r²SCAN predicts that ordered Cs₀.₂₅Rb₀.₂₅K₀.₅I (P2/m, no. 10) (pressurized to 4 GPa) has a theoretical smallest direct gap of 4.649 eV.
DD-r2SCANH predicts that ordered Cs₀.₅K₀.₅MgSb₀.₂₅As₀.₇₅ (I4mm, no. 107) (+0.75% equibiaxial strain in (001)) has a theoretical smallest direct gap of 2.180 eV.
HSE gives KBiTe₂ (R3̄m, no. 166) a theoretical smallest direct gap of 1.849 eV.
HSE predicts that AuCu₂VSe₄ (P4̄2m, no. 111) has a theoretical smallest direct gap of 1.783 eV.
TASK gives Ba3Zr2PbO9 (P-3m1) a theoretical smallest direct gap of 3.964 eV.
HSE predicts that NaScTe₂ (P3̄m1, no. 164) has a theoretical smallest direct gap of 2.130 eV.
GW (G0W0@HSE06) predicts that SO₃ (P2₁/c, no. 14) (+1% equibiaxial strain in (010)) has a theoretical smallest direct gap of 9.799 eV.
GW (G0W0@r2SCAN) predicts that Sr₂SiO₄ (P2₁/m, no. 11) (pressurized to 4 GPa) has a theoretical smallest direct gap of 7.378 eV.
GGA-PBEsol predicts that sphalerite ZnTe ([111] axis strained uniaxially by +0.5%) has a theoretical smallest direct gap of 1.211 eV. In experiments on unstrained ZnTe (F-43m), the band gap is 2.26 eV.
HISS gives ordered NaIn₀.₅Ga₀.₅S₂ (I4̄, no. 82) (in the Na₂InGaSe₄ lattice) a theoretical smallest direct gap of 3.417 eV.
HSE gives BaSnWO₆ (P312, no. 149) a theoretical smallest direct gap of 4.060 eV, a hole mass (harmonic mean over directions) of 1.946 m_e, a shear modulus (Hill average) of 37.12 GPa, a Young's modulus (Hill average) of 97.96 GPa, an elastic constant C11 of 205.6 GPa and an elastic constant C12 of 109.0 GPa.
r²SCAN gives chalcopyrite ZnSnP₂ (+3% [110] uniaxial strain, lateral dimensions fixed) a theoretical smallest direct gap of 1.015 eV. As measured, unstrained ZnSnP2 (I-42d) has a band gap of 1.66 eV (298 K, direct).